First-principles data

According to r2SCAN+rVV10+SOC, Ga2AlBP4 (P3m1) (-1.5% biaxial strain in the (10-10) plane) has a theoretical electronic band gap of 0.8 eV.

According to r2SCAN+D3(BJ)-ATM, TeSeO6 (R-3) has a theoretical electronic band gap of 1.6 eV.

According to MS-PBEl, intermetallic PtAg2Cu (Cmmm) has a theoretical electronic band gap of 0.0 eV.

At the HSE12s level, indium(I) selenide (In2Se) (P-3m1) (in the In2Te lattice) shows a theoretical electronic band gap of 0.0 eV.

At the HSE06 hybrid DFT level, GaAlAsN (R3m) shows a theoretical electronic band gap of 0.0 eV.

At the mBEEF level, PdNi3Si2 (P4mm) shows a theoretical electronic band gap of 0.0 eV.

According to B3PW91, AgAlSe2 (P3m1) (-1% biaxial strain in the (0001) plane) has a theoretical electronic band gap of 2.1 eV. Experiment gives unstrained AgAlSe2 (I-42d) a band gap of 2.55 eV.

According to DFT (PBEsol), intermetallic Zr3Pt (Pm-3n) (in the Ti3Pt lattice) has a theoretical electronic band gap of 0.0 eV.

According to HSE06 hybrid DFT, LaAsS2 (P1) (in the ScAsS2 lattice) has a theoretical electronic band gap of 0.2 eV.

At the HSE06 hybrid DFT level, intermetallic Co2SnPb3 (Fmm2) shows a theoretical electronic band gap of 0.0 eV.

At the DFT (PBEsol) level, Sr2OPo (P4/nmm) shows a theoretical electronic band gap of 1.7 eV.

According to r2SCAN meta-GGA, Cs3AuC4N4 (R3c) has a theoretical electronic band gap of 4.5 eV.

At the GFN1-xTB (tight binding) level, Si5C3 (R3m) shows a theoretical electronic band gap of 0.0 eV.

At the DD-r2SCANH+SOC level, ordered Al0.5Ga0.5PO4 (Cm) shows a theoretical electronic band gap of 7.8 eV.

According to r2SCAN0, ScAsSSe3 (P1) has a theoretical electronic band gap of 2.4 eV.

At the HSEsol level, barium indium zinc germanide (BaInZn2Ge) (Imm2) shows a theoretical electronic band gap of 0.0 eV.